{"compound": "IrI2Br2", "space_group": "P-1, No. 2", "method": "r²SCAN+rVV10", "density [g/cc]": 6.40, "energy above the convex hull of competing phases [meV per atom]": 9, "E_coh [eV atom⁻¹]": 2.94}
{"compound": "RhTaMoO7", "space_group": "P2_1/c, No. 14", "method": "r²SCAN+rVV10", "formation energy per atom [eV atom⁻¹]": -2.12}
{"compound": "YTa3N6", "space_group": "P2_1/c, No. 14", "method": "r²SCAN", "density [g/cc]": 9.69, "energy above the convex hull of competing phases [meV per atom]": 10}
{"compound": "Sr2Lu2O5", "space_group": "Cmc2_1, No. 36", "method": "r²SCAN", "formation energy per atom [eV atom⁻¹]": -3.43}
{"compound": "Cu3Ge2Os2O12", "space_group": "Pn-3, No. 201", "method": "r²SCAN+U", "magnetic moment [μ_B/atom]": 0.16}
{"compound": "RhZrTe4", "space_group": "C2/m, No. 12", "method": "r²SCAN+rVV10", "V/N [A^3/atom]": 28.1}
{"compound": "Fe2SBr2", "space_group": "C2/m, No. 12", "method": "r²SCAN+rVV10", "maximum atomic magnetic moment μ_max [Bohr magnetons]": 3.54, "μ_0M_s [T]": 0.00, "magnitude of the spin polarization at the Fermi level [%]": 0.00, "energy advantage of parallel spin alignment over the best alternative arrangement [meV per magnetic atom]": -67}
{"compound": "Y2ReFe3", "space_group": "R-3m, No. 166", "method": "r²SCAN", "density [g/cc]": 8.63, "energy above the convex hull of competing phases [meV per atom]": 59, "E_coh [eV atom⁻¹]": 4.97, "Fermi-level density of states [per eV per atom]": 0.47}
{"compound": "BaHfTe2", "space_group": "Cmcm, No. 63", "method": "r²SCAN", "remark": "the magnetic order is undecided", "magnetic moment [μ_B/atom]": 0.01}
{"compound": "BeGeN2", "space_group": "Pna2_1, No. 33", "method": "r²SCAN", "V/N [A^3/atom]": 9.2}
{"compound": "CuInSn2SiN4", "space_group": "Pm", "method": "r²SCAN+rVV10", "V/N [A^3/atom]": 18.1}
{"compound": "MnInO(AsO4)", "space_group": "C2/c", "method": "r²SCAN+U+rVV10", "V/N [A^3/atom]": 13.0}
{"compound": "Si3As5", "space_group": "R-3m, No. 166", "system": "spin-unpolarized", "method": "r²SCAN+rVV10", "density [g/cc]": 4.17, "E_coh [eV atom⁻¹]": 3.79, "Fermi-level density of states [per eV per atom]": 0.043}
{"compound": "Sm2Au10Al13", "space_group": "I-4m2, No. 119", "method": "r²SCAN", "remark": "4f moments left out", "magnetic moment [μ_B/atom]": 0.00}
{"compound": "orthoferrite ytterbium ferrite", "space_group": "Pnma, No. 62", "method": "r²SCAN", "remark": "the magnetic order is undecided", "maximum atomic magnetic moment μ_max [Bohr magnetons]": 3.76, "μ_0M_s [T]": 0.00, "energy advantage of parallel spin alignment over the best alternative arrangement [meV per magnetic atom]": -105, "lab value": "saturation magnetisation = 0.0143 T (orthorhombically distorted perovskite)"}
{"compound": "LiSrAs", "space_group": "Pnma, No. 62", "method": "r²SCAN+rVV10", "V/N [A^3/atom]": 22.9, "lab value": "volume = 23.13 Å³/atom (295 K, diffraction)"}